DFT results

HfSe8Si2Sn (Pmmm) by DFT (PBE) → formation enthalpy -0.32 eV atom⁻¹
AlC6Ta8Ti (P-6m2), -3% uniaxial strain along [11-20] by DFT (PBE) (remark: doubtful: the cells may differ in a second way, such as a distortion that only some of them made, so their differences needn't come from the stated change) → avg. NN distance rNN 2.271 angstrom, min. Ti–1NN distance 2.943 angstrom
CaSrTiZrO6 (F-43m) by DFT (PBEsol) → lowest ω_opt(Γ) (< 0 if imaginary) -193.8 1/cm, mean clamped-ion dielectric constant 5.353
Ca3Cr4O12Sr (Pm) by DFT (r2SCAN) → largest atomic spin magnetic moment 1.950 μ_B
CP5Ti6 (P2/m) by DFT (PBEsol) → formation enthalpy -1.09 eV atom⁻¹
hexagonal Mo5Si3, -3% uniaxial strain along [0001] by DFT (PBE) → calculated electronic band gap 0.00 eV [experiment: unstrained Mo5Si3 (I4/mcm): band gap = 0 eV (metallic, no gap)]
HfO3Zn (R3c) by SCAN → average electron effective mass 0.40 m_e
MgCdHfGeO6 (R3) by DFT (PBE) → average electron effective mass 0.33 m_e
InGaNAs (R3m) by WC → electronic DOS in a window of about ±0.2 eV centered on the Fermi energy 0.101 states/eV per atom
NbTi2Mo3N6 (P3m1), at 7.5 GPa by DFT (LDA) → electronic DOS in a window of about ±0.4 eV centered on the Fermi energy 0.518 states/eV per atom
Co3Ni2Si10 (R-3m), -3% uniaxial strain along [1-100] by PET-OMat-S (machine-learned potential) → volume per atom 12.8 Å^3/atom
Bi2GeSb2Te7 (P3m1), -2.4% biaxial strain in the (0001) plane by DFT (LDA) → calculated electronic band gap 0.25 eV
Ag4NiPdSn2 (Pm), +1% biaxial strain in the (001) plane by DFT (PBEsol) → cell parameter a 4.905 angstrom, unit-cell parameter b 4.660 angstrom, length of lattice vector c 5.867 angstrom, theoretical density 10.33 g/cm^3, avg. NN distance rNN 2.794 angstrom, min. Sn–1NN distance 2.755 angstrom
Al3Ga3N8Sc2 (Pm) by PET-OMAD-S (machine-learned potential) → B0 174 GPa
NaCl-type FeN by DFT (PBE) (remark: not the ground state; doubtful) → total magnetic moment per atom 1.06 Bohr magnetons per atom
Mn2SeTe (R3m), spins alternating (0001) planes by DFT (PBEsol) → volume per atom 25.5 Å^3/atom
CoCu2Sn (P4mm) by DFT (PBEsol) → theoretical density 9.412 g/cm^3, avg. NN distance rNN 2.519 angstrom, cell parameter a 3.141 angstrom, length of lattice vector c 5.451 angstrom, Sn-site bond length averaged over the 14 nearest neighbours 2.812 angstrom
AlAsCuI (R3m) by PBE+D3(BJ) → formation enthalpy -0.02 eV atom⁻¹
CuGeO2 (P4/nmm) by DFT (PBE) → volume per atom 14.6 Å^3/atom
tetragonal SrSnO3 (I4/mcm) by r2SCAN+D3(BJ) (remark: doubtful: it includes the strain energy of another functional's geometry) → formation enthalpy -2.58 eV atom⁻¹
CNTi2 (R-3m), +3% biaxial strain in the (0001) plane by DFT (r2SCAN) → strain component in the direction normal to (0001) -1.513 %
CuO (P42/mnm) by DFT (r2SCAN) → theoretical density 5.639 g/cm^3, avg. NN distance rNN 1.901 angstrom, cell parameter a 5.589 angstrom, length of lattice vector c 2.999 angstrom, Cu-site bond length averaged over the 4 nearest neighbours 1.935 angstrom [experiment: CuO (C2/c): density = 6.5 g/cm³ (298 K)]
ScAlO3 (R32), -2.4% uniaxial strain along [0001] by rigid-ion Morse (force field) → strain energy per atom 5.304 meV/atom, uniaxial stress (+ tensile, − compressive) -6.927 GPa
ZrSi3Ge4 (P3m1) by DFT (PBE) → volume per atom 23.6 Å^3/atom
Pt (Fm-3m) by r2SCAN+rVV10 → electronic DOS in a window of about ±0.2 eV centered on the Fermi energy 1.730 states/eV per atom, mean Fermi speed 4.412 10⁵ m/s
CdO2Zn (P3m1), +4.5% biaxial strain in the (0001) plane by HSE03 → calculated min. direct gap 1.148 eV
beta-Lu2O7Si2 by DFT (r2SCAN) → theoretical density 6.201 g/cm^3, avg. NN distance rNN 1.734 angstrom, cell parameter a 6.769 angstrom, unit-cell parameter b 8.855 angstrom, length of lattice vector c 4.734 angstrom, angle β between the conventional lattice vectors a and c 102.0 degrees [experiment: density = 6.23 g/cm³ (thortveitite type, monoclinic), a = 6.762, b = 8.835, c = 4.711 Å (293 K, X-ray diffraction, on the paper's own axes)]
GeIn2O7Si (Cm), -3% uniaxial strain along [100] by DFT (PBEsol) → average electron effective mass 0.30 m_e
Ga4S2SeTe (P3m1) by r2SCAN+D3(BJ)+SOC → calculated min. direct gap 0.548 eV
As2Mg3 (P-3m1), on the lattice of Mg3Sb2 by PBE0 → calculated min. direct gap 1.323 eV [experiment: unstrained As2Mg3 (cubic, Ia-3): band gap = 2.6 eV]
C2Co3Hf (P6/mmm) by DFT (PBEsol) → calculated electronic band gap 0.00 eV
O4SnZr (Cmmm), -3% biaxial strain in the (010) plane by DFT (PBEsol) → strain energy per atom 43.16 meV/atom